Simulation summary

LuFe₂O₄ [R-3m, rhombohedral] by DFT (r2SCAN) → local spin moment on Fe 3.55 μ_B
stannite copper cadmium tin selenide by r2SCAN0 → V/N 24.4 Å^3/atom [experimental value: volume = 24.26 Å³/atom (diffraction)]
B2 ruthenium monoaluminide [Pm-3m, cubic] by RPBE → net spin moment 0.00 μB per atom
Mo₅Ge₃ [P6₃/mcm, hexagonal] by PBE+D3 → V/N 15.0 Å^3/atom
antifluorite disodium selenide [Fm-3m, cubic], r2SCAN+rVV10 optimized structure by LC-ωPBE → computed direct band gap 7.63 eV
fluorite-type AuGa₂ by OFR2 → heat of formation -0.23 eV per atom
hexagonal La2O2S [P-3m1] by revPBE → a 4.092 Å, lattice constant c 7.011 Å [experimental value: a = 4.052 Å (powder XRD)]
dilithium hexafluorozirconate [P-31m, trigonal] by DFT (PBE) → maximum Gamma-point phonon wavenumber with the LO-TO correction 599 1/cm